r2SCAN meta-GGA predicts that TiRh4Zn2Ge (I4mm) has a density ρ of 10.10 g/cm^3, an avg. NN distance r_NN of 2.581 Å, a cell parameter a of 5.987 Å and a lattice constant c of 12.16 Å. HSE06 hybrid DFT predicts that TaRhCu₂Ni₂ (No. 44) has a density of states within about 0.2 eV of the Fermi energy of 0.445 states/eV per atom, a VRH shear modulus G of 90.14 GPa, an E_Hill of 238.3 GPa, a Poisson's ratio ν_H in the Hill approximation of 0.322, a polycrystalline longitudinal sound velocity of 5.366 km/s and a transverse acoustic velocity v_T in polycrystalline form of 2.751 km/s. r2SCAN meta-GGA gives NiAs-type MgTe (No. 194) (+1% uniaxial strain along [11-20]) a mean atomic volume of 26 Å3/atom. Measurements on unstrained MgTe (P63mc) find a volume of 32.42 Å³/atom (diffraction). DFT (PBEsol) gives PtSn4-type IrSn₄ (-2.4% biaxial strain in the (010) plane) a mean atomic volume of 22 Å3/atom. In the lab, unstrained IrSn4 (I41/acd) shows a volume of 22.66 Å³/atom (diffraction). DFT (PBEsol) predicts that Ga₂B₅N₆P (No. 160) (+2% biaxial strain in the (0001) plane) has a density of states within about 0.4 eV of the Fermi energy of 0.036 states/eV per atom, an E_strain of 9.683 meV/atom and an average in-plane normal stress (+ tensile, − compressive) of 9.758 GPa. DFT (PBEsol) predicts that cubic LaTiO₃ (No. 221) (at 8 GPa) has a calculated bandgap of 0.0 eV. Experimentally, LaTiO3 (phase not stated) at ambient pressure has a band gap of 0.2 eV (Mott insulating phase, approximate). DFT (PBEsol) predicts that Na₂HfTaO₆ (No. 123) has a formation energy per atom of -2.6 eV/atom. HSEsol predicts that a sheet of SnInBiTe4 (+2% uniaxial strain along a shortest lattice vector) has a calculated bandgap of 0.7 eV. DFT-LDA gives CsRbPtH₄ (No. 119) a calculated smallest direct gap of 2.468 eV. DFT-LDA predicts that MnB2 (P6/mmm) (+2.4% uniaxial strain along [0001], other dimensions held) has a magnetization M of 0.0 Bohr magnetons per atom. Experiment gives unstrained MnB2 (P6/mmm) a saturation moment per atom of 0.19 μB (per Mn atom, corrected for Mn3B4 impurity). PET-OMat-S (machine-learned potential) gives TaMo₃Ni₂Co₂ (No. 42) a bulk modulus of 227 GPa. RPA@r²SCAN gives Ti2MoPt (P4/mmm) a formation energy per atom of -0.6 eV/atom. r2SCAN meta-GGA predicts that Sc₆SnGeSe₄ (No. 12) has a density of states within about 0.4 eV of the Fermi energy of 0.436 states/eV per atom. AM05 predicts that B₄P₃As (No. 121) (-3% uniaxial strain along [001], other dimensions held) has a calculated bandgap of 0.7 eV. r2SCAN meta-GGA predicts that Ca2AgCuAs2 (P-6m2) (remark: doubtful: the gap is so narrow that the bands may be inverted) has an orientationally averaged effective hole mass (harmonic average) of 0.069 m_0. PBEsol+DMFT gives PtPdTe₃Se (No. 156) a long-time d-shell moment in the paramagnet (maximum over sites) of 0.048 μ_B, a largest instantaneous d-shell magnetic moment of 0.865 μ_B and a m*/m_band of 1.021. SevenNet-l3i5 (machine-learned potential) gives Co₂PtNi₂Al₅ (No. 99) (remark: without LO-TO splitting) a highest-frequency Γ mode without LO–TO splitting of 373 1/cm. PBEsol+SOC predicts that GdSn (No. 221) (on the lattice of LaSn) (remark: doubtful) has a density of states within about 0.2 eV of the Fermi energy of 2.240 states/eV per atom. AM05 predicts that YRu (No. 221) has a density of states within about 0.2 eV of the Fermi energy of 0.919 states/eV per atom and an average Fermi velocity of 5.316 10⁵ m/s. PET-MAD-S 1.6 (machine-learned potential) predicts that AgAlGeS₄ (No. 5) has a bulk modulus of 39 GPa. Stillinger-Weber (force field) gives Cd4ZnSeTe4 (I-4m2) a bulk modulus of 47 GPa. r²SCAN+D3(BJ) gives Li₂N₂C₂SO (No. 6) a mean atomic volume of 14 Å3/atom. DFT (PBEsol) predicts that Y₂PtZnO₆ (No. 148) has a formation energy per atom of -2.3 eV/atom. AM05 predicts that CaAlF₆ (No. 225) has a density of states within about 0.2 eV of the Fermi energy of 1.405 states/eV per atom.